DFT results

According to r2SCAN+U, NaCr3O8 (#12) has a volume of 13.1 Å³/atom. At the r2SCAN+rVV10 level, CsAuP (Cmce) shows a volume of 30.1 Å³/atom. According to r2SCAN+U+rVV10, Cs2MnAuF8 (#2) has a volume of 17.6 Å³/atom. According to GGA-PBE, YAlO3 perovskite has a volume of 10.4 Å³/atom. When YAlO3 (P63/mmc) is measured, the volume is 12.34 Å³/atom (diffraction). According to r²SCAN, Os2VAl (Pm-3m) has a volume of 13.5 Å³/atom. According to r2SCAN+rVV10, W2Te3S (#8) has a volume of 24.2 Å³/atom. According to r²SCAN, CdGe2P2 (#1) has a volume of 22.6 Å³/atom. According to r²SCAN, Sr2SiO3(CO3) (P21) has a volume of 13.6 Å³/atom. At the r²SCAN level, AgXeF4 (#53) shows a volume of 18.1 Å³/atom. According to r²SCAN, NaAlS2 (#164) has a volume of 17.9 Å³/atom. According to r²SCAN, CsRuSe2 (Fddd) has a volume of 32.5 Å³/atom. According to r2SCAN+D4, AsP3S4 (R3m) has a volume of 27.9 Å³/atom. At the r²SCAN level, PtGeSe (#29) shows a volume of 18.6 Å³/atom. In the lab, it shows a volume of 18.24 Å³/atom (diffraction). According to r²SCAN, LaCrC2 (Amm2) has a volume of 14.8 Å³/atom. At the r²SCAN level, K3TiAs2 (#72) shows a volume of 31.8 Å³/atom. According to r²SCAN, Ti2Ni5Pt (#40) has a volume of 12.1 Å³/atom. According to r²SCAN, NaCuPd2O6 (#65) has a volume of 10.9 Å³/atom. At the r2SCAN+rVV10 level, RbAg2VS4 (#3) shows a volume of 27.2 Å³/atom. According to r2SCAN+rVV10, Li3BaCuSe3 (#25) has a volume of 20.2 Å³/atom. At the r²SCAN level, KB2AsO6 (#9) shows a volume of 10.8 Å³/atom. At the GGA-PBE level, GaAlO3 (#161) shows a volume of 9.4 Å³/atom. At the r²SCAN level, CrVAsO6 (#102) shows a volume of 9.5 Å³/atom. According to r²SCAN, Zr6Co7Al16 (#225) has a volume of 14.9 Å³/atom. At the r²SCAN level, NaBrO3 (#198) shows a volume of 14.8 Å³/atom. In experiments on it, the volume is 15.09 Å³/atom (diffraction).